compound  symmetry  case  functional  remark  result  lab value
HfZr  R-3m  -  GGA-PBE  -  elastic Debye temperature 233.0 K  -
PbTiO3 (lead titanium oxide)  Amm2  -  GGA-PBE  doubtful  lattice constant b 5.703 Å; lattice constant c 5.874 Å  -
BiRuO3  R3c  (11-20) surface, 5.8 Å film  MACE-MPA-0 (machine-learned potential)  -  surface energy 0.81 J/m2  -
ZrTiSi4 (zirconium titanium silicide)  Amm2  (010) surface plane, 5.4 Å slab  GGA-PBEsol  -  work function 4.18 eV  -
CoCu2  I4/mmm  (001) surface, 11.2 Å film  RPBE  doubtful: it includes the strain energy of another functional's geometry  surface energy 1.28 J/m2  -
akimotoite (MgSiO3)  R-3  (0001) surface, 13.7 Å film  GGA-PBE  -  ionization energy 5.07 eV  -
Hf-Ga compound Hf2Ga  I4/mcm  -  SevenNet-l3i5 (machine-learned potential)  -  volume 19.9 Å³/atom  volume = 19.74 Å³/atom (diffraction)
TaNbC2 (tantalum niobium carbide)  -  film, in (110) orientation,, slab thickness ca. 11 Å, Miller indices {100} in the underlying cubic lattice, Ti substitution at the outermost Nb positions  GGA-PBEsol  -  work function 3.86 eV  -